Computed values

crystal & symmetry & system & lab value & theory & remark & result \\
\hline
Zr$_{2}$NbCN$_{2}$ & I4mm, #107 & - & - & SevenNet-l3i5 (machine-learned potential) & - & arithmetic mean of the Voigt and Reuss shear moduli 123.1 GPa; VRH Young's modulus 318.2 GPa; C11 411.1 GPa; C12 213.3 GPa; C13 142.6 GPa; C33 480.3 GPa \\
CaAg3 & Pm-3m & - & - & PET-OMAD-S (machine-learned potential) & - & arithmetic mean of the Voigt and Reuss shear moduli 7.94 GPa; VRH Young's modulus 22.90 GPa; highest zone-center phonon frequency of the computed cell 205.1 cm⁻¹; mixing enthalpy (reference states: Ca and Ag, both in space group Fm$\bar{3}$m) -117.5 meV atom⁻¹; Poisson's ratio (Hill) 0.442; longitudinal acoustic velocity (polycrystalline average) 3.141 km s⁻¹ \\
CoSbS & P2$_{1}$3, #198 & - & - & PET-OMAD-S (machine-learned potential) & - & arithmetic mean of the Voigt and Reuss shear moduli 86.64 GPa; VRH Young's modulus 211.8 GPa; C11 265.8 GPa; C12 57.84 GPa; C44 76.69 GPa; Poisson's ratio (Hill) 0.222 \\
CsCl-type MgLa & - & - & - & MACE-MPA-0 (machine-learned potential) & - & arithmetic mean of the Voigt and Reuss shear moduli 22.78 GPa; VRH Young's modulus 57.06 GPa; C11 54.11 GPa; C12 30.49 GPa; C44 35.31 GPa; Poisson's ratio (Hill) 0.252 \\
Nb & Im-3m & at 1.5 GPa & Nb (Im-3m) at ambient pressure: Poisson's ratio 0.38; Nb (bcc, Im-3m) at ambient pressure: shear modulus 37.5 GPa (polycrystal, 298 K), Young's modulus 104.9 GPa, C11 246.5 GPa (single crystal, 300 K, adiabatic), C12 132 GPa, C44 28.73 GPa (single crystal, 300 K, adiabatic) & PET-OMAD-S (machine-learned potential) & - & arithmetic mean of the Voigt and Reuss shear moduli 22.86 GPa; VRH Young's modulus 65.32 GPa; C11 202.5 GPa; C12 127.3 GPa; C44 16.19 GPa; Poisson's ratio (Hill) 0.429 \\
MgGeN2 & I-42d & - & - & PET-OMAD-S+D3(BJ) (machine-learned potential) & - & arithmetic mean of the Voigt and Reuss shear moduli 76.14 GPa; VRH Young's modulus 196.8 GPa; C11 249.4 GPa; C12 102.0 GPa; C13 139.1 GPa; C33 171.7 GPa \\
CsK$_{3}$F$_{4}$ & Pm$\bar{3}$m, #221 & - & - & GGA-PBEsol & - & arithmetic mean of the Voigt and Reuss shear moduli 14.91 GPa; VRH Young's modulus 38.41 GPa; highest zone-center phonon frequency of the computed cell 240.7 cm⁻¹; mixing energy relative to CsF and KF in the Fm$\bar{3}$m structure 45.90 meV atom⁻¹; Poisson's ratio (Hill) 0.288; longitudinal acoustic velocity (polycrystalline average) 3.962 km s⁻¹ \\
rhombohedral Bi & - & - & shear modulus 12 GPa (static), Young's modulus 32 GPa (rhombohedral), C11 63.5 GPa (single crystal, 300 K), C12 24.9 GPa (single crystal, 295 K), C13 24.7 GPa (single crystal, 295 K), C33 40.4 GPa (4.2 K, ultrasonic pulse echo) & GGA-PBEsol & - & arithmetic mean of the Voigt and Reuss shear moduli 14.57 GPa; VRH Young's modulus 38.89 GPa; C11 77.13 GPa; C12 30.35 GPa; C13 27.38 GPa; C33 43.35 GPa \\
Sc$_{2}$Fe & I4/mcm, #140 & - & - & PET-OMAD-S (machine-learned potential) & - & arithmetic mean of the Voigt and Reuss shear moduli 21.64 GPa; VRH Young's modulus 59.97 GPa; C11 127.6 GPa; C12 73.49 GPa; C13 60.43 GPa; C33 144.9 GPa \\
antifluorite Rb$_{2}$S & Fm$\bar{3}$m, #225 & - & - & GGA-PBEsol & - & arithmetic mean of the Voigt and Reuss shear moduli 8.07 GPa; VRH Young's modulus 21.11 GPa; C11 31.96 GPa; C12 11.53 GPa; C44 6.89 GPa \\
B$_{2}$NP & P$\bar{4}$m2, #115 & - & - & GGA-PBEsol & - & arithmetic mean of the Voigt and Reuss shear moduli 214.6 GPa; VRH Young's modulus 491.8 GPa; C11 515.3 GPa; C12 39.94 GPa; C13 118.2 GPa \\
MgZnTe$_{2}$ & R3m, #160 & - & - & PET-OMAD-S (machine-learned potential) & - & arithmetic mean of the Voigt and Reuss shear moduli 15.53 GPa; VRH Young's modulus 41.31 GPa; C11 64.34 GPa; C12 29.09 GPa; C13 26.39 GPa; C33 72.18 GPa \\
BaCO$_{3}$ & R3m, #160 & +3% axial strain in the [0001] direction & - & GGA-PBEsol & - & arithmetic mean of the Voigt and Reuss shear moduli 23.89 GPa; VRH Young's modulus 61.59 GPa; C11 119.9 GPa; C12 43.47 GPa; C13 34.32 GPa \\
Hf$_{2}$TaC$_{2}$N & P$\bar{3}$m1, #164 & - & - & PET-OMAD-S (machine-learned potential) & - & arithmetic mean of the Voigt and Reuss shear moduli 171.9 GPa; VRH Young's modulus 423.3 GPa; C11 472.9 GPa; C12 142.2 GPa; C13 170.7 GPa; C33 451.4 GPa \\
InGaAlP$_{3}$ & Imm2, #44 & - & - & PET-OMAD-S (machine-learned potential) & - & arithmetic mean of the Voigt and Reuss shear moduli 36.39 GPa; VRH Young's modulus 93.90 GPa; Poisson's ratio (Hill) 0.290; Vickers hardness (empirical model) 5.495 GPa; longitudinal acoustic velocity (polycrystalline average) 5.655 km s⁻¹; v$_{t}$ (polycrystal) 3.075 km s⁻¹ \\
Al$_{2}$SbAs & P$\bar{4}$m2, #115 & - & - & GGA-PBEsol & - & arithmetic mean of the Voigt and Reuss shear moduli 33.21 GPa; VRH Young's modulus 84.48 GPa; highest zone-center phonon frequency of the computed cell 366.0 cm⁻¹; mixing energy relative to AlAs and AlSb in the F$\bar{4}$3m structure 33.42 meV atom⁻¹; Poisson's ratio (Hill) 0.272; longitudinal acoustic velocity (polycrystalline average) 5.146 km s⁻¹ \\
MoRu$_{2}$Al & Fm$\bar{3}$m, #225 & - & - & MACE-MPA-0 (machine-learned potential) & - & arithmetic mean of the Voigt and Reuss shear moduli 72.44 GPa; VRH Young's modulus 199.6 GPa; C11 314.7 GPa; C12 250.0 GPa; C44 123.2 GPa; Poisson's ratio (Hill) 0.378 \\
antifluorite Na2S & Fm-3m & +1% biaxial strain in the (001) plane & - & GGA-PBEsol & - & arithmetic mean of the Voigt and Reuss shear moduli 18.02 GPa; VRH Young's modulus 44.52 GPa; energy difference ΔE with respect to the unstrained lattice 0.696 meV atom⁻¹; mean in-plane normal stress in the tension-positive convention 0.611 GPa; Poisson's ratio (Hill) 0.235 \\
cubic Mg$_{2}$Ge & - & - & shear modulus 46.9 GPa (single crystal, isotropic average of measured single-crystal elastic constants), C11 117.9 GPa (sound velocities), C12 23 GPa, C44 46.5 GPa & GGA-PBEsol & - & arithmetic mean of the Voigt and Reuss shear moduli 43.36 GPa; VRH Young's modulus 102.2 GPa; C11 112.3 GPa; C12 23.24 GPa; C44 42.58 GPa; Poisson's ratio (Hill) 0.178 \\
fcc Ir & Fm-3m & at 12 GPa & Ir (Fm-3m) at ambient pressure: Young's modulus 517 GPa, C12 242 GPa (single crystal, 300 K); Ir (fcc, Fm-3m) at ambient pressure: shear modulus 210 GPa, C11 590 GPa, C44 262 GPa, Poisson's ratio 0.26 (293 K) & PET-OMAD-S (machine-learned potential) & - & arithmetic mean of the Voigt and Reuss shear moduli 285.6 GPa; VRH Young's modulus 697.9 GPa; C11 734.9 GPa; C12 259.7 GPa; C44 322.9 GPa; Poisson's ratio (Hill) 0.222 \\
LiZnN & F$\bar{4}$3m, #216 & - & - & GGA-PBEsol & - & arithmetic mean of the Voigt and Reuss shear moduli 93.06 GPa; VRH Young's modulus 224.2 GPa; C11 291.9 GPa; C12 43.67 GPa; C44 76.65 GPa; highest zone-center phonon frequency of the computed cell 539.8 cm⁻¹ \\
InGaTe2 & P4/mmm & - & - & MACE-MPA-0 (machine-learned potential) & - & arithmetic mean of the Voigt and Reuss shear moduli 19.07 GPa; VRH Young's modulus 49.97 GPa; C11 67.18 GPa; C12 36.70 GPa; C13 26.15 GPa; C33 81.77 GPa \\
Ba$_{4}$Te$_{3}$Se & Pm$\bar{3}$m, #221 & - & - & PET-OMAD-S (machine-learned potential) & - & arithmetic mean of the Voigt and Reuss shear moduli 16.79 GPa; VRH Young's modulus 42.94 GPa; highest zone-center phonon frequency of the computed cell 109.6 cm⁻¹; mixing energy relative to BaSe and BaTe in the Fm$\bar{3}$m structure 23.14 meV atom⁻¹; Poisson's ratio (Hill) 0.279; longitudinal acoustic velocity (polycrystalline average) 3.244 km s⁻¹ \\
ZrNbSi2 & R-3m & - & - & SevenNet-0 (machine-learned potential) & doubtful: it relaxed to a cell whose proportions differ from the given one's by over 8% & arithmetic mean of the Voigt and Reuss shear moduli 36.52 GPa; VRH Young's modulus 101.0 GPa; C11 202.3 GPa; C12 96.42 GPa; C13 135.2 GPa; C33 149.2 GPa \\